DFT results

When monteponite (CdO) (biaxially strained by -1.2% in the (001) plane) is calculated with DFT-HSE06, the lowest optical phonon at the zone centre (negative if imaginary) is 207.9 cm⁻¹.

When gold oxide (Au2O3) [Fdd2] is calculated with DFT-r2SCAN, the bulk modulus is 103 GPa.

We ran DFT-HSE06 on Sn6Si5Ge [Cm] and found that its calculated band gap is 0.84 eV.

When B3In2P5 [Imm2] is calculated with PET-OMAD-S (machine-learned potential), the shear modulus (Hill average) is 63.91 GPa, the Young's modulus (Hill average) is 159.3 GPa, the Poisson's ratio (Hill average) is 0.247, the longitudinal speed of sound in a polycrystal is 6.580 km/s, the transverse speed of sound in a polycrystal is 3.816 km/s and the elastic Debye temperature is 502.7 K.

We ran PET-OMat-S (machine-learned potential) on NaLaTe2 [P-3m1] and found that its lowest optical phonon at the zone centre (negative if imaginary) is 76.35 cm⁻¹, its mean lattice thermal conductivity at 300 K is 1.189 W/(m K), its lattice thermal conductivity across the c axis at 300 K is 1.505 W/(m K), its lattice thermal conductivity along the c axis at 300 K is 0.555 W/(m K) and its mean lattice thermal conductivity at 300 K with a single isotope of each element is 1.193 W/(m K).

When AsIn4NP2 [P3m1] is calculated with DFT-r2SCAN, the density is 5.343 g/cm³, the mean distance to the nearest neighbour is 2.423 Å, the lattice constant a is 4.054 Å, the lattice constant c is 13.33 Å and the mean distance from the As site to its 4 nearest neighbours is 2.585 Å.

We ran SCAN+rVV10 on MoS3SeV [P3m1] and found that its volume is 18.4 Å³ per atom.

We ran DFT-r2SCAN on sodium gold bromide (Na2AuBr) [Fm-3m] and found that its bulk modulus is 24 GPa.

We ran PET-OMAD-S (machine-learned potential) on gold indium aluminum selenide (AuIn4AlSe8) [P-42m] and found that its volume is 27.1 Å³ per atom.

We ran rev-vdW-DF2 on cesium potassium sodium antimonide (CsKNaSb) [P-3m1] (-1.5% [11-20] uniaxial strain) and found that its calculated smallest direct gap is 0.354 eV.

When MgS4SbZn2 [I-42m] is calculated with DFT-r2SCAN, the density of states within about 0.2 eV of the Fermi level is 0.744 states/eV per atom.

When thallium copper indium chloride (TlCu2InCl6) [R-3] (external pressure of 1 GPa) is calculated with evGW0@r2SCAN, the calculated band gap is 3.37 eV.

When ZrTiPd2Cu2In2 [P-4m2] is calculated with AM05, the formation energy is -0.45 eV per atom.

We ran DFT-PBEsol on ordered Mg0.5Zn0.5Y [P4/mmm] and found that its elastic Debye temperature is 283.1 K.

We ran DFT-HSE06 on intermetallic W5TiAl2 [P-4m2] and found that its calculated band gap is 0.00 eV.

When ordered In0.4Ga0.2Al0.4N [R3m] (ε = +2% along [1-100], all other strain components zero) is calculated with DFT-r2SCAN, the lowest optical phonon at the zone centre (negative if imaginary) is 63.86 cm⁻¹.

We ran DFT-PBEsol on strontium zinc silver phosphide (Sr2ZnAgP2) [P-6m2] and found that its density of states within about 0.2 eV of the Fermi level is 0.557 states/eV per atom, its shear modulus (Hill average) is 29.27 GPa, its Young's modulus (Hill average) is 75.30 GPa, its elastic constant C11 is 110.6 GPa, its elastic constant C12 is 53.56 GPa and its elastic constant C13 is 37.59 GPa.

We ran BLYP on ordered K0.5Li0.5TaO3 [Fm-3m] and found that its mean electronic relative permittivity is 5.254, its long-wavelength refractive index (mean over directions) is 2.292 and its birefringence (extraordinary less ordinary index) is 0.000.

Measurements on AsB (F-43m) find a volume of 13.63 Å³/atom (diffraction). We ran DFT-PBEsol on cubic AsB and found that its volume is 13.6 Å³ per atom.

When B20 RuSi is calculated with DFT-r2SCAN, the volume is 13.0 Å³ per atom.

We ran PET-OMAD-S (machine-learned potential) on Cu2GaBS4 [I-4] and found that its volume is 15.9 Å³ per atom.

When ZnGa [R-3m] is calculated with DFT-PBEsol, the volume is 15.9 Å³ per atom.

When intermetallic SrAu2Al2 [I4/mmm] is calculated with DFT-PBEsol, the resistivity at 300 K is 15.9 μΩ cm.

We ran DFT (LDA) on cesium sodium thallium chloride (CsNa2TlCl4) [P2/m] and found that its formation energy is -1.90 eV per atom.

We ran DFT-PBEsol on intermetallic Hf5Ni [P4/mmm] and found that its lowest optical phonon at the zone centre (negative if imaginary) is 50.88 cm⁻¹.

We ran DFT-HSE06 on potassium tin hydride (K2SnH6) [P-3m1] and found that its calculated band gap is 1.88 eV.

We ran DFT-HSE06 on intermetallic Hf2Ta3Pt [R-3m] and found that its density of states within about 0.2 eV of the Fermi level is 0.585 states/eV per atom.

When D022 Al3Ta (sheared by +1.5% between the [100] and [001] axes) is calculated with DFT-r2SCAN, the mean distance to the nearest neighbour is 2.711 Å, the shortest distance from Ta to its first shell of neighbours is 2.712 Å and the longest distance from Ta to its first shell of neighbours is 2.886 Å.

When GeK3Se3 [C2/m] (-3.6% biaxial (010) strain at constant perpendicular cell length) is calculated with DFT-PBEsol, the calculated band gap is 1.91 eV.

We ran rMS-RPBEl on intermetallic LaPt4Zn2 [I4/mmm] (remark: doubtful: it includes the strain energy of another functional's geometry) and found that its formation energy is -0.63 eV per atom.

We ran DFT-r2SCAN on Cd3In6O12SrTe [R3m] and found that its highest zone-centre vibration of the computed cell is 651.9 cm⁻¹ and its energy of mixing from Sr4In6O12Te and Cd4In6O12Te in the I-43m structure is 1.652 meV/atom.

Measurements on Mg3NSb (Pm-3m) find a smallest direct gap of 1.3 eV (film, 295 K, optical absorption onset). We ran GAM on cubic antiperovskite Mg3NSb (remark: doubtful: the gap is so narrow that the bands may be crossed or inverted) and found that its calculated smallest direct gap is 0.298 eV.